Simulation summary

crystal & symmetry & system & theory & remark & result & observed \\
\hline
MgZnSn2As4 & I-4 & -1% biaxial strain in the (100) plane & DFT (LDA) & - & average volume per atom 25.8 Å^3/atom & - \\
orthorhombic Zn$_4$Se$_3$Te & Pmm2, #25 & - & DFT-PBEsol & without LO-TO splitting & highest-frequency Γ mode without LO–TO splitting 222 1/cm & - \\
orthorhombic Cs$_2$PdSe$_2$ & Immm, #71 & - & r2SCAN+D3(BJ)-ATM & - & lowest zone-centre optic mode frequency (negative when imaginary) 42.93 1/cm; average high-frequency dielectric constant 5.850; mean long-wavelength refractive index 2.419 & - \\
cubic Cu$_3$As & Pm$\bar{3}$m, #221 & - & WC & - & formation energy from the elements 0.57 eV per atom & Cu3As (phase not stated): formation enthalpy = -2.8 kcal/mol (298 K) \\
orthorhombic Pt$_5$Ag & Cmmm, #65 & - & DFT-HSE06 & without LO-TO splitting & highest-frequency Γ mode without LO–TO splitting 200 1/cm & - \\
rhombohedral SrBiSbSnO$_6$ & R3, #146 & - & DFT-PBEsol & doubtful: the cell is unstable against strain in DFT & elastic constant C$_{11}$ 70.98 GPa; elastic constant C$_{12}$ 113.6 GPa; elastic constant C$_{13}$ 17.56 GPa; elastic constant C$_{33}$ 63.96 GPa; elastic constant C$_{44}$ 10.30 GPa & - \\
monoclinic Cu$_2$CdSnS$_2$Se$_2$ & C2, #5 & - & DFT-HSE06 & - & average volume per atom 23.1 Å^3/atom & - \\
rhombohedral Ba$_2$SrCaBi$_2$Br$_2$ & R3m, #160 & - & DFT-PBEsol & - & S-wave velocity of the polycrystalline material 1.495 km/s; θ$_D$ from the mean sound velocity 146.4 K & - \\
rhombohedral LiRhSe$_2$ & R$\bar{3}$m, #166 & - & DFT-HSE06 & doubtful & average electron effective mass 0.56 m_0 & - \\
Nb2VAu2 & Fmmm & - & r2SCAN+SOC & - & average DOS within approximately ±0.4 eV of the Fermi level 0.700 states/eV per atom & - \\
WPd4 & I4/m & - & DFT-HSE06 & - & average volume per atom 14.7 Å^3/atom & - \\
Al4AsSb3 & P-4m2 & +2% uniaxial strain along [100] & DFT-r2SCAN & - & average volume per atom 28.1 Å^3/atom & - \\
hexagonal TaTi$_2$AlB$_8$ & P6/mmm, #191 & - & PET-OMAD-S (machine-learned potential) & - & bulk modulus B 239 GPa & - \\
Ca4Ni & Pm-3m & - & r2SCAN-L & - & formation energy from the elements -0.03 eV per atom & - \\
rhombohedral Ga$_3$Al$_2$N$_4$P & R3m, #160 & - & DFT-HSE06 & - & average volume per atom 12.5 Å^3/atom & - \\
tetragonal SrHN & I4mm, #107 & - & PET-OMAD-S (machine-learned potential) & - & formation energy from the elements -0.76 eV per atom & - \\
trigonal MgZnSe$_2$ & P3m1, #156 & [0001] axis strained uniaxially by -1% & WC & - & calculated electronic band gap 1.67 eV & - \\
Ti3Cu & I4/mmm & - & DFT-r2SCAN & - & average volume per atom 15.5 Å^3/atom & Ti3Cu (P4/mmm): volume = 15.53 Å³/atom (diffraction) \\
tetragonal SrMgO$_2$ & P4/nmm, #129 & - & DFT-PBEsol & - & average volume per atom 13.6 Å^3/atom & - \\
trigonal KNaZn$_2$As$_2$ & P$\bar{3}$m1, #164 & - & DFT (LDA) & - & hole eff. mass (directional harmonic avg.) 0.104 m_0 & - \\
tetragonal TiAuGa$_2$ & P4/mmm, #123 & - & MACE-MPA-0 (machine-learned potential) & without LO-TO splitting & highest-frequency Γ mode without LO–TO splitting 192 1/cm & - \\
cubic Rb$_2$SiH$_6$ & Fm$\bar{3}$m, #225 & - & DFT (LDA) & - & low-frequency dielectric constant 5.6 & - \\
trigonal BaSrZn$_2$SiGa & P3m1, #156 & lattice parameters set to BaSrZn$_2$SiSn values & DFT-r2SCAN & - & average nearest-neighbor distance 2.877 Å; Ga-site bond length averaged over the 3 nearest neighbours 2.586 Å & - \\
tetragonal BAl$_4$As$_4$Sb & I$\bar{4}$m2, #119 & [100], [001] shear strain component = +4.5% & DFT-PBEsol & - & calculated direct band gap 0.299 eV & - \\
CaSb2S3O & Cm & - & DD-RSH-CAM & - & calculated direct band gap 2.492 eV & - \\
hexagonal GaAl$_2$N$_3$ & P6$_3$mc, #186 & +0.5% (0001) biaxial strain & DFT-r2SCAN & - & strain-induced change in total energy 0.673 meV/atom; mean in-plane normal stress in the tension-positive convention 2.345 GPa & - \\
orthorhombic Ba$_4$SeTe$_3$ & Pmmm, #47 & - & DFT-r2SCAN & - & formation energy from the elements -2.17 eV per atom & - \\
orthorhombic Li$_2$HgGeS$_2$Te$_2$ & Fmm2, #42 & - & DFT-r2SCAN & - & formation energy from the elements -0.66 eV per atom & - \\
tetragonal CoPt$_8$ & I4/mmm, #139 & +1.5% (001) biaxial strain & MEAM (force field) & - & average volume per atom 14.9 Å^3/atom & - \\
tetragonal Mg$_4$LaZn & P4/mmm, #123 & - & DFT-PBEsol & - & formation energy from the elements -0.06 eV per atom & - \\
Ir3PtRh4 & R-3m & - & PBEsol+DMFT & - & maximum long-time d-shell magnetic moment in the paramagnetic phase 0.126 μ_B; largest instantaneous d-shell magnetic moment 1.313 μ_B; quasiparticle mass renormalization 1.117 & - \\
half-Heusler HfPtGe & - & - & DFT-r2SCAN & - & lattice parameter along the a axis 6.127 Å; volumetric mass density 12.88 g/cm3; average nearest-neighbor distance 2.653 Å; minimum first-shell coordination distance d$_{min}$ of Ge 2.653 Å; distance from germanium to the furthest atom in its first coordination sphere 2.653 Å & - \\